Crystal & Space group & System & Functional & Remark & Result & expt. \\
\hline
In2PAs & R3m & - & PBE & - & V/N 28.0 Å³/atom & - \\
CuIr & P6̄m2, hexagonal & +0.75% biaxial strain in the (0001) plane & PET-OMat-S (machine-learned potential) & - & E_strain 2.346 meV/atom; average in-plane normal stress (+ tensile, − compressive) 3.596 GPa & - \\
BaPbTi2O6 & I4mm & - & LDA & doubtful & CBM effective mass 0.67 m_0 & - \\
ZrTe₂ & - & sheet & LDA & - & average DOS within approximately ±0.2 eV of the Fermi level 0.352 states/eV per atom & - \\
NbKO₃ & Pm3̄m, cubic & -2% biaxial strain in the (001) plane & LAK & - & V/N 12.6 Å³/atom & unstrained NbKO3 (P4mm): volume 12.98 Å³/atom (diffraction) \\
Sc2TaNbSe6 & R3 & +1% biaxial strain in the (0001) plane & PBE & - & V/N 22.9 Å³/atom & - \\
Si₃P₄ & P6₃, hexagonal & - & PET-OMat-S (machine-learned potential) & - & Voigt–Reuss–Hill shear modulus 35.81 GPa; Young's modulus E in the Hill approximation 92.58 GPa; energy difference ΔE with respect to the I4̄3d phase 40.84 meV/atom; ν_VRH 0.293; polycrystalline longitudinal sound velocity 7.323 km/s; transverse wave speed cT in a polycrystalline solid 3.965 km/s & - \\
In₃Se₂S & Cm, monoclinic & -1.5% biaxial strain in the (001) plane & SevenNet-0+D3(BJ) (machine-learned potential) & - & E_strain 3.858 meV/atom; average in-plane normal stress (+ tensile, − compressive) -1.497 GPa & - \\
alpha-MnS & Fm3̄m, cubic & on the lattice of MnSe & PBEsol & - & average DOS within approximately ±0.2 eV of the Fermi level 0.525 states/eV per atom; average Fermi velocity 5.455 10⁵ m/s; spin polarisation near the Fermi level -4.69 %; largest on-site spin moment 4.098 Bohr magnetons & unstrained MnS (α, Fm-3m): ordered moment 5 μB (for Mn, 4.2 K) \\
GaCoCr₂ & Fm3̄m, cubic & - & optB86b-vdW & - & calculated energy band gap 0.00 eV & - \\
Ni₂RuMo & Pmmm, orthorhombic & - & revTPSS & - & average DOS within approximately ±0.4 eV of the Fermi level 1.200 states/eV per atom & - \\
ordered In₀.₂₅Al₀.₇₅P & P3m1, trigonal & +3% biaxial strain in the (11-20) plane, other dimensions held & PBE & - & average distance from each atom to its closest neighbor 2.458 Å; shortest P–X distance (X in the first shell) 2.438 Å; longest P bond length in the first coordination shell 2.646 Å & - \\
cubic SnCsBr₃ & Pm3̄m, cubic & - & PBEsol & doubtful: the gap is so narrow that the bands may be inverted & CBM effective mass 0.07 m_0 & - \\
GaIn₃NSb₃ & Amm2, orthorhombic & - & PET-MAD-S 1.6 (machine-learned potential) & - & V/N 27.8 Å³/atom & - \\
zincblende GaAs & F4̄3m, cubic & -1% biaxial strain in the (110) plane & PBEsol & - & minimum optical phonon frequency ω_min at the Γ point (imaginary modes negative) 265.8 cm^-1 & - \\
B20 RuGe & P2₁3, cubic & -3% uniaxial strain along [110], other dimensions held & PBEsol & - & E_strain 14.77 meV/atom; uniaxial stress (+ tensile, − compressive) -11.34 GPa & - \\